First-principles data

alpha-strontium metasilicate; PBEsol; average volume per atom 14.8 Å³ per atom; vs experiment: volume = 14.87 Å³/atom (293 K, diffraction)
Cs2NaCoC6N6 (Fm-3m), +3.6% biaxial strain in the (001) plane; GLLB-SC (remark: doubtful); electron effective mass m* 7.76 m_0
chalcopyrite copper aluminum diselenide; AM05; average volume per atom 21.7 Å³ per atom; vs experiment: volume = 21.54 Å³/atom (diffraction)
PuAl3 (Pm-3m); r2SCAN (remark: not the ground state); mean Fermi velocity ⟨v_F⟩ 2.423 10⁵ m/s
BGa3Al3Sb7 (R3m); PET-OMat-S+D3(BJ) (machine-learned potential); C44 26.13 GPa; VRH Poisson's ratio 0.276; Vickers hardness predicted by an empirical model 4.436 GPa; v_L (polycrystal) 4.355 km s⁻¹; polycrystalline shear wave velocity 2.424 km s⁻¹; Debye temperature Θ_D from the average sound velocity 266.7 K
La2Ni4Sb2CN (C2/m), [010] axis strained uniaxially by +1.5%; PBEsol; calculated band gap E_g 0.00 eV
Mn2SnGe (I4mm), +2% isotropic strain within the (001) plane; r2SCAN; average volume per atom 15.3 Å³ per atom
Cs5AuAsP (R-3m), R-3m chemical order, 0% hetero-pairs; PBEsol; average volume per atom 37.4 Å³ per atom
Ag8Cu (P-3m1); PBEsol; mean density of states in a window of roughly ±0.2 eV centred on E_F 0.267 states/eV per atom
Ni2GeS4 (Fd-3m); LDA; mean density of states in a window of roughly ±0.4 eV centred on E_F 0.619 states/eV per atom; C11 119.0 GPa; C12 101.7 GPa; C44 45.29 GPa
Na3Ba3Sb2Bi (P-62m), external pressure of 3 GPa; HSE06; electron effective mass m* 0.25 m_0
Ge2PbC2 (C2/m); r2SCAN; heat of formation 0.72 eV atom⁻¹